{"compound": "TiSiC2", "space_group": "Cm", "system": "at 1.5 GPa", "method": "HSE06+D3(BJ)", "calculated lowest direct band-gap energy E_dir [eV]": 1.698}
{"compound": "HfZrO4", "space_group": "P-4m2", "method": "r2SCAN", "calculated lowest direct band-gap energy E_dir [eV]": 4.928}
{"compound": "Hf₃S₄Se₂", "system": "freestanding sheet", "method": "GLLB-SC", "calculated lowest direct band-gap energy E_dir [eV]": 2.095}
{"compound": "Ga2TeSe", "space_group": "P3m1", "method": "r2SCAN+D3(BJ)", "calculated lowest direct band-gap energy E_dir [eV]": 0.776, "experiment": "GaTe0.5Se0.5 (alloy, monoclinic, C2/m): band gap 1.8 eV (nanostructure, photoluminescence)"}
{"compound": "ordered AlP₀.₇₅Sb₀.₂₅", "space_group": "Cm", "method": "GW (G₀W₀@PBE)", "calculated lowest direct band-gap energy E_dir [eV]": 1.489}
{"compound": "ZnGeO2", "space_group": "Cmc21", "system": "at 4.5 GPa", "method": "GW (G₀W₀@PBE)", "calculated lowest direct band-gap energy E_dir [eV]": 3.071}
{"compound": "CdZnPt₂F₁₂", "space_group": "P1̄", "method": "PBEsol0", "calculated lowest direct band-gap energy E_dir [eV]": 4.886}
{"compound": "GaP", "space_group": "F4̄3m", "system": "on the lattice of InP", "method": "PBE+D3(BJ)", "remark": "doubtful: the gap is so narrow that the bands may be crossed or inverted", "calculated lowest direct band-gap energy E_dir [eV]": 0.024, "experiment": "unstrained GaP (zincblende, F-43m): smallest direct gap 2.78 eV (300 K, at zone centre)"}
{"compound": "In₃P₂As", "space_group": "P3m1", "method": "GW (G₀W₀@PBE)", "calculated lowest direct band-gap energy E_dir [eV]": 0.675}
{"compound": "ordered TiS₁.₅Se₀.₅", "system": "freestanding sheet, +2% uniaxial strain along a shortest lattice vector, other dimensions held", "method": "GFN1-xTB (tight binding)", "calculated lowest direct band-gap energy E_dir [eV]": 0.574}
{"compound": "InGaPAs", "space_group": "P3m1", "system": "-2% uniaxial strain along [0001]", "method": "HSE06@PBE", "calculated lowest direct band-gap energy E_dir [eV]": 0.870}
{"compound": "B6P5N", "space_group": "P31m", "method": "HSE06@PBE", "calculated lowest direct band-gap energy E_dir [eV]": 2.012}